According to revTPSS, Rb$_{2}$SnSe$_{2}$O$_{8}$ (R-3m, no. 166) has a volume of 16.4 Å³ per atom.
According to MACE-MPA-0 (machine-learned potential), LaGa$_{2}$ (P6/mmm, no. 191) has a volume of 24.2 Å³ per atom. Experiment gives LaGa2 (P6/mmm) a volume of 23.79 Å³/atom (diffraction).
According to r²SCAN, CrMnF$_{6}$ (R-3, no. 148) has a volume of 11.9 Å³ per atom.
At the MACE-MPA-0 (machine-learned potential) level, CsNa2As (Fm-3m) shows a volume of 28.7 Å³ per atom.
According to PET-OMAD-S (machine-learned potential), Cd$_{2}$SnSiAs$_{4}$ (Fmm2, no. 42) has a volume of 25.8 Å³ per atom.
According to GAM, BaYBi (I4/mmm, no. 139) has a volume of 40.4 Å³ per atom.
At the optB88-vdW level, Cs2UO4 (I4/mmm) shows a volume of 20.6 Å³ per atom.
According to MACE-MPA-0 (machine-learned potential), Ag$_{3}$InAl$_{2}$Se$_{6}$ (I-42d, no. 122) has a volume of 26.6 Å³ per atom.
According to r2SCAN+D3(BJ), SO$_{3}$ (sulfur trioxide) (P2$_{1}$/c, no. 14) has a volume of 12.6 Å³ per atom. Experimentally, SO3 (P21/c) has a volume of 13.78 Å³/atom (diffraction).
According to r2SCAN+rVV10, SnH$_{3}$BrClF (Pnma, no. 62) has a volume of 20.6 Å³ per atom.
According to MS2, Mg$_{2}$HfPb (P4/mmm, no. 123) has a volume of 21.4 Å³ per atom.
At the r²SCAN level, Pb$_{2}$MgSi$_{2}$O$_{7}$ (P-42$_{1}$m, no. 113) shows a volume of 14.3 Å³ per atom.
At the HSE06 level, CrPt$_{5}$ (Pm, no. 6) (ε_[010] = -1.2%, uniaxial) shows a volume of 15.1 Å³ per atom.
At the r²SCAN level, Zr$_{3}$TiSe$_{8}$ (Imm2, no. 44) shows a volume of 25.8 Å³ per atom.
According to PBEsol, Co$_{3}$AgCu$_{4}$In$_{4}$ (P3m1, no. 156) has a volume of 14.5 Å³ per atom.
At the PBEsol level, Sr$_{3}$As$_{2}$ (strontium arsenide) (R-3c, no. 167) shows a volume of 36.2 Å³ per atom.